| Compound | Space group | System | experiment | Theory | Result |
|---|---|---|---|---|---|
| FeNi8Pt2 | C2/m | - | - | r²SCAN | magnetisation 0.88 T; spin polarisation at Fermi level -65 % |
| Na4Tl3AgO8 | C2/m | - | - | r2SCAN shifted to the HSE06 gap | refractive index at 589 nm (at 5° from a) 2.27; refractive index at 589 nm (nearly perpendicular to the ab plane) 2.61; refractive index at 589 nm (along b) 2.71 |
| Sc2SbSe | Pnma | 121Sb Mössbauer parameters | - | r²SCAN | isomer shift against InSb (Sb) 1.63 mm/s; quadrupole coupling (Sb) 0.64 mm/s; field gradient Vzz (Sb) -1.45 ×10²¹ V/m²; field gradient's asymmetry (Sb) 0.03 |
| C32H26Mn2N4O10 | P-1 | - | - | r2SCAN+rVV10 | electrons per atom (filled shells, C 2p) 2.5; band centre from the valence band top (filled shells, C 2p) -6.25 eV; electrons per atom (filled shells, O 2p) 4.8; band centre from the valence band top (filled shells, O 2p) -4.69 eV |
| Ca3Ag5Ga6 | Immm | - | - | r²SCAN | reflectance (450 nm) 63 %; reflectance (550 nm) 65 %; reflectance (633 nm) 68 %; reflectance (650 nm) 69 % |
| La4Co3Al16 | P4/mmm | - | - | r²SCAN | formation energy -0.39 eV/atom |
| NiIn2SnO6 | R3 | - | - | r2SCAN+U | hole mass (in the ab plane) 6.8 m_e; hole mass (along c) 21 m_e |
| RuRh2Pt2 | Immm | - | - | r²SCAN | mean Bader basin volume (Ru) 13.4 Å³; mean Bader basin volume (Rh) 13.5 Å³; mean Bader basin volume (Pt) 15.5 Å³ |
| GaI (gallium(I) iodide) | I4/mmm | - | - | r2SCAN+rVV10 | volume 34.4 Å³/atom |
| MoFeNiRh | I-4m2 | - | - | r²SCAN | states at the Fermi level 0.57 per eV per atom |
| Ra2AmWO6 | Fm-3m | - | - | r2SCAN+U | states at the Fermi level per eV per atom of its element (Ra 6d) 0.013; states at the Fermi level per eV per atom of its element (Am 6d) 0.036; states at the Fermi level per eV per atom of its element (Am 5f) 1.53; states at the Fermi level per eV per atom of its element (W 5d) 0.11; states at the Fermi level per eV per atom of its element (O 2p) 0.032 |
| Pd6GaSb2 | P-62m | - | - | r²SCAN | field gradient Vzz (Ga) -0.47 ×10²¹ V/m²; field gradient's asymmetry (Ga) 0.00; quadrupole coupling size (Ga) 1.96 MHz; highest NQR line (Ga) 0.982 MHz; field gradient Vzz (Sb) 14.1 ×10²¹ V/m²; field gradient's asymmetry (Sb) 0.00 |
| Zr5Te | C2/m | - | - | r²SCAN | permittivity at 633 nm (ε1) -3.9; permittivity at 633 nm (ε2) 24 |
| Cu4Au4Al3 | I4/mmm | - | - | r²SCAN | mean Bader charge (Cu) -0.05 e; mean Bader charge (Au) -1.38 e; mean Bader charge (Al) 1.91 e |
| NdIrGe | Pnma | - | - | r²SCAN | interband ε2 (3 eV) 12; interband ε2 (5 eV) 10 |
| Mg7FeSi4O16 | P-1 | - | - | r2SCAN+U shifted to the HSE06 gap | refractive index at 589 nm (at 11° from c) 1.66; refractive index at 589 nm (at 17° from b) 1.68; refractive index at 589 nm (at 15° from a) 1.69 |
| SrAg | Pnma | - | volume 31.64 Å³/atom (diffraction) | r²SCAN | volume 31.6 Å³/atom |
| SrYCuTe3 | Cmcm | - | - | r2SCAN+rVV10 | elastic constant (C11) 94.0 GPa; elastic constant (C12) 30.9 GPa; elastic constant (C13) 18.1 GPa; elastic constant (C22) 65.2 GPa; elastic constant (C23) 27.2 GPa; elastic constant (C33) 81.8 GPa |
| YMoFe11 | Imm2 | - | - | r²SCAN | plasma frequency 2.34 eV; rms Fermi velocity 2.08 ×10⁵ m/s; resistivity times mean free path 20.5 ×10⁻¹⁶ Ω m²; lowest plasma frequency 2.13 eV; highest plasma frequency 2.53 eV; resistivity times mean free path along best axis 18.5 ×10⁻¹⁶ Ω m² |
| Tb2FeSi2 | C2/m | - | - | r²SCAN | Curie Weiss temperature without 4f moments -356 K |
| Sn2OBrF | Cmme | - | - | r²SCAN | field gradient Vzz (Br) 4.68 ×10²¹ V/m²; field gradient's asymmetry (Br) 0.77; quadrupole coupling size (Br) 34.9 MHz; highest NQR line (Br) 19.1 MHz; field gradient Vzz (F) -2.03 ×10²¹ V/m²; field gradient's asymmetry (F) 0.68 |
| Fe2Pd3Au3 | Pmmm | - | - | r²SCAN | resistivity times mean free path along worst axis 50.0 ×10⁻¹⁶ Ω m² |
| Al10Si2O19 | Pm | - | - | r2SCAN + SOC | valence spin splitting 1 meV; conduction spin splitting 0.00 meV |
| Sc6GeAs5 | C2/m | - | - | r²SCAN | band centre from the Fermi level (filled shells, As 4s) -10.37 eV; electrons per atom (filled shells, As 4p) 4.0; band centre from the Fermi level (filled shells, As 4p) -2.28 eV |